| Compound | Space group | System | Method | Result | measured |
|---|---|---|---|---|---|
| Ba3ZrHf2O9 | P4/mmm, #123 | - | LDA | cell parameter a 4.128 Å; lattice constant c 12.39 Å | - |
| BaSrTi2O6 (BST 50/50) | I4mm, #107 | nitrogen dopant on an oxygen site (N_O) (6-fold site), site fraction 1/18 | PBEsol | cell parameter a 5.563 Å; lattice constant c 7.964 Å; mean distance between the dopant and the closest atom 1.941 Å; relative change in volume per atom 0.324 % | - |
| LiAl (lithium aluminide) | I41/amd, #141 | magnesium dopant on a lithium site (Mg_Li), (001)-oriented, in-plane biaxial strain of -0.75%, 1 of 16 sites doped | PBEsol | cell parameter a 4.436 Å; lattice constant c 6.454 Å; average distance from the dopant site to its 8 nearest neighbors 2.793 Å; relative change in volume per atom 1.222 % | - |
| MgO (magnesium monoxide) | - | fluorine dopant on an oxygen site (F_O), with 12.5% fluorine | r2SCAN | cell parameter a 4.283 Å; average distance from the dopant site to its 6 nearest neighbors 2.205 Å; relative change in volume per atom 6.465 % | - |
| Ga2AlB2P5 | Cm, #8 | tin dopant on a phosphorus site (Sn_P) (next to 4 Ga), site fraction 1/15 | PBE | cell parameter a 6.292 Å; lattice parameter b 3.635 Å; lattice constant c 15.43 Å; average distance from the dopant site to its 4 nearest neighbors 2.510 Å; relative change in volume per atom 2.385 % | - |
| 2H-MoS2 | P63/mmc | Sc substituting for Mo, 1 in 8 | PBE+D3(BJ) | cell parameter a 3.199 Å; lattice constant c 11.93 Å; average distance from the dopant site to its 6 nearest neighbors 2.479 Å; relative change in volume per atom 2.090 % | - |
| 1T-tantalum(IV) selenide | - | - | PBE+D3(BJ) | cell parameter a 3.441 Å; lattice constant c 6.155 Å; ρ 8.918 g cm⁻³; average nearest-neighbor distance ⟨dNN⟩ 2.596 Å; average bond length from Se to its 3 closest atoms 2.596 Å | a = 3.47, c = 6.256 Å (3 K, neutron powder diffraction), density = 8.569 g/cm³ (1T) |
| Ni (nickel) | - | - | PBE | cell parameter a 3.517 Å | a = 3.524 Å (fcc) |